Simulation summary

In the lab, Ni2Si (P63/mmc) shows a volume of 10.51 Å³/atom (diffraction). When theta-Ni2Si (space group P6_3/mmc, no. 194) is calculated with PBEsol, the volume is 11 A^3/atom.
When ClH3K2Pd (space group Amm2, no. 38) is calculated with LDA (remark: doubtful), the mh* (harmonic average over directions) is 0.711 m_e.